AgAl₅Ti (space group No. 123) by PET-OMAD-S (machine-learned potential) (remark: doubtful: it relaxed to a cell whose proportions differ from the given one's by over 8%; without LO-TO splitting) → highest Γ-point phonon frequency 328 cm⁻¹
Cl₆Cs₂FeNa double perovskite (space group No. 225), shear strain of +1.5% between the [001] and [110] directions by hybrid DFT (HSE06) (remark: without LO-TO splitting) → highest Γ-point phonon frequency 286 cm⁻¹ [measured: unstrained Cl6Cs2FeNa (Fm-3m): highest zone-centre phonon = 299.7 cm⁻¹ (single crystal, 110 K, polarised Raman scattering)]